Simulation summary

1. orthorhombic Li₂CrHO₂ [#44]: r2SCAN meta-GGA magnetic moment per atom 0.00 Bohr magnetons per atom
2. Sr2TaN3 [Cmc21]: r2SCAN meta-GGA formation enthalpy -1.36 eV per atom
3. rhombohedral Fe₅O₄F₄ [#160]: r²SCAN+U FM stabilisation energy against the most favourable competing order -110.3 meV per magnetic atom
4. tetragonal palladium(II) oxychloride [#141]: r²SCAN+rVV10 ρ_calc 5.08 g/cm^3, energy relative to competing phases 40 meV atom⁻¹, cohesive energy of the solid 3.50 eV per atom
5. MoGeSi [P4/mmm], no spin: r2SCAN meta-GGA ρ_calc 7.67 g/cm^3, cohesive energy of the solid 5.00 eV per atom, DOS at EF 0.074 per eV per atom
6. orthorhombic KCuZrSe₃ [#63]: DFT (PBE) magnetic moment per atom 0.00 Bohr magnetons per atom
7. tetragonal EuAl₂Te₄ [#97]: DFT (PBE) magnetic moment per atom 0.00 Bohr magnetons per atom
8. orthorhombic CuTaS₃ [#62]: DFT (PBE) calculated VBM–CBM gap 0.44 eV [experiment: optical gap = 1.0 eV (roughly, at an unstated temperature, by diffuse reflectance, on a powder)]
9. hexagonal ZrIrSn [#190]: r2SCAN meta-GGA calculated VBM–CBM gap 0.00 eV
10. orthorhombic ZrICl [#62]: HSEsol cell volume per atom 27.8 Å^3/atom
11. CrO [C2/m], transition: Néel: r²SCAN+U fit to orders Weiss temperature θ from a fit to spin-configuration energies -1166 K, spin-wave bandwidth from exchange constants fitted to magnetic orderings 105 meV, spin-wave speed c from a spin model fitted to the energies of magnetic orderings 38.7 km s⁻¹
12. tetragonal RbTlTe₂ [#140]: r²SCAN+rVV10 calculated minimum direct band gap 0.72 eV
13. Mn2NiAuSb2 [I-42d]: r2SCAN meta-GGA magnetic moment per atom 1.50 Bohr magnetons per atom
14. FeZrF6 [P-1]: r²SCAN+U cell volume per atom 15.5 Å^3/atom
15. MnFe2IrPt2 [P4/mmm]: DFT (PBE) maximum local moment m_max 3.57 Bohr magnetons, spontaneous magnetization 0.00 T, absolute value of the spin polarization at EF 0.0 %, FM stabilisation energy against the most favourable competing order -224 meV per magnetic atom
16. orthorhombic Zr₅Sn₃Sb [#63]: r2SCAN meta-GGA magnetic moment per atom 0.00 Bohr magnetons per atom
17. hexagonal RbMo₃Se₃ [#176]: r2SCAN meta-GGA cell volume per atom 24.7 Å^3/atom
18. rhombohedral TlBiCd₂O₆ [#146]: HSE06 hybrid DFT calculated VBM–CBM gap 1.05 eV
19. orthorhombic V₅CN₄ [#38]: DFT (PBE) cell volume per atom 8.7 Å^3/atom
20. tetragonal V₄O₅ [#87]: r2SCAN meta-GGA calculated minimum direct band gap 0.50 eV
21. Li3AuO3 [C2/m]: the Bethe-Salpeter equation (on r²SCAN's bands) Eb^BSE (lowest singlet exciton) 1.814 eV, energy separation from S1 to the first bright excitonic state 1124 meV, total oscillator strength density of the lowest-lying bright exciton 0.16 per nm³, oscillator strength f of the lowest-energy bright exciton, maximized over light polarization 0.5 per nm³, ΔEST 417.7 meV
22. trigonal LiY₃Pt₃Pb₃ [#156], NM calculation: r2SCAN meta-GGA ρ_calc 10.68 g/cm^3, cohesive energy of the solid 4.88 eV per atom, DOS at EF 0.63 per eV per atom
23. GaCr3MoSe8 [Cm]: DFT (PBE) cell volume per atom 20.4 Å^3/atom
24. orthorhombic MgTi₂H₇ [#71]: r2SCAN meta-GGA formation enthalpy -0.32 eV per atom